## tetragonal Co2(PO4)F (I41/amd)
r2SCAN+U results
maximum altermagnetic splitting ΔE_max: 0.23 eV
mean altermagnetic spin-splitting energy ⟨ΔE⟩: 0.055 eV
energy gain of the most stable altermagnetic configuration over the lowest non-altermagnetic one: 3.6 meV per magnetic atom

## orthorhombic NaGeCl3 (P212121)
r2SCAN+rVV10 results
ρ: 2.68 g/cm³
cohesive energy per atom: 3.26 eV atom⁻¹

## Ti3ZnGa6 (Cmmm)
r²SCAN results
mean atomic volume: 15 A^3/atom

## tetragonal VNi3 (I4/mmm)
r²SCAN results
formation energy: -0.2 eV atom⁻¹

## YMgAu2 (Fm-3m)
r²SCAN results
formation energy: -0.8 eV atom⁻¹

## cubic Ba3Ge15Si8 (Pm-3n)
r²SCAN results
calculated E_gap: 0.0 eV

## FeOCl (Pca21)
r2SCAN+U results
ρ: 2.78 g/cm³
energy relative to competing phases: 83 meV per atom
experiment: FeOCl (Pmmn): density = 3.606 g/cm³ (single crystal, X-ray density)

## hexagonal Tl3TaO4 (P63)
HSE06 results
formation energy: -1.6 eV atom⁻¹

## CsTeF7 (Cmcm)
PBE results
ρ: 2.42 g/cm³
energy relative to competing phases: -27 meV per atom
cohesive energy per atom: 3.42 eV atom⁻¹

## rhombohedral ScInSe2 (R-3m)
HSE06 results
calculated E_gap: 0.5 eV

## rhombohedral TlInCl2 (R-3m)
r2SCAN+rVV10 results
mean atomic volume: 32 A^3/atom

## orthorhombic Sc2NiSi (Amm2)
PBE results
ρ: 4.17 g/cm³
cohesive energy per atom: 5.07 eV atom⁻¹
D(E_F): 0.60 per eV per atom

## tetragonal LiCu3O3 (P4/nmm)
r²SCAN results
mean atomic volume: 10 A^3/atom

## monoclinic N2H3I3 (P21/m)
r2SCAN+D4 results
ρ: 4.12 g/cm³
energy relative to competing phases: 401 meV per atom
experiment: N2H3I3 (Pnma): density = 3.5 g/cm³ (single crystal)

## orthorhombic LaPdO3 (Pnma)
r²SCAN results
total magnetic moment per atom: 0.0 μB per atom

## orthorhombic Sr(OH)2 (Pnma)
DD-r2SCANH with spin-orbit coupling results
calculated E_gap: 8.2 eV

## tetragonal SrFe4Al8 (I4/mmm)
r²SCAN results
ρ: 4.39 g/cm³
cohesive energy per atom: 4.03 eV atom⁻¹
D(E_F): 0.481 per eV per atom

## Ag2Cr2O7 (P-1)
r2SCAN+U results
ρ: 4.69 g/cm³
energy relative to competing phases: 14 meV per atom
experiment: density = 4.74 g/cm³ (triclinic)

## kusachiite (Bi2CuO4)
r²SCAN results
largest atomic magnetic moment: 0.62 Bohr magnetons
saturation magnetization: 0.00 T
energy advantage of parallel spin alignment over the best alternative arrangement: -11 meV per magnetic atom
experiment: ordered moment = 0.85 μB (for Cu, by neutron diffraction)

## hexagonal UPdSn (P63/mmc)
r²SCAN results
energy released on reaction with ice: 2.87 eV per molecule

## tetragonal Cd3SiO5 (P4/nmm)
r²SCAN results
bulk modulus: 140 GPa

## orthorhombic VBr4 (Cmmm)
r2SCAN+rVV10 results
mean atomic volume: 28 A^3/atom

## tetragonal Pt8In2B (P4/mmm)
r²SCAN results
mean atomic volume: 15 A^3/atom

## monoclinic KTi2ICl4 (C2/m)
r2SCAN+U results
largest atomic magnetic moment: 1.51 Bohr magnetons
saturation magnetization: 0.00 T
energy advantage of parallel spin alignment over the best alternative arrangement: -64 meV per magnetic atom

## tetragonal SrPd2Si2 (I4/mmm)
r²SCAN results
total magnetic moment per atom: 0.0 μB per atom

## tetragonal CrAsO4 (I41md)
r2SCAN+rVV10 results
ρ: 5.56 g/cm³
energy relative to competing phases: 6 meV per atom
cohesive energy per atom: 4.88 eV atom⁻¹

## orthorhombic HgIn2SeS3 (Imm2)
r2SCAN+rVV10 results
total magnetic moment per atom: 0.0 μB per atom

## monoclinic Sr4SiI2Br2 (C2/m)
r2SCAN+rVV10 results
shear modulus G: 9.3 GPa
tensile modulus: 23.7 GPa

## YZrI6 (R32)
HSE06 results
calculated E_gap: 1.6 eV

## cubic Cs2RbBiCl6 (Fm-3m)
r2SCAN+rVV10 results
mean atomic volume: 37 A^3/atom

## Ti3Fe2CoAs3 (Amm2)
r²SCAN results
formation energy: -0.7 eV atom⁻¹

## rhombohedral CrI3
r2SCAN+rVV10 fit to orders, mean field results
mean-field T_C from exchange constants fitted to the energies of magnetic configurations: 120 K